Cs2NaScI6 (space group Fm-3m) by HSE06 → theoretical E_g 3.4 eV; vs experiment: optical gap = 3.1 eV (powder, diffuse reflectance)
GaAs (space group No. 123) by PBE → B_0 54 GPa; vs experiment: GaAs (cubic, F-43m): bulk modulus = 75 GPa
MoZrN2 (space group No. 187) by MACE-MPA-0 (machine-learned potential) (remark: doubtful: it relaxed to a cell whose proportions differ from the given one's by over 8%; without LO-TO splitting) → highest Γ-point phonon frequency 461 cm-1
CuCoNi (space group No. 107) by PBEsol → mass per unit volume 9.367 g/cc, mean NN distance 2.426 angstrom, lattice parameter a 2.464 angstrom, mean bond length between the Cu site and its 12 nearest neighbours 2.498 angstrom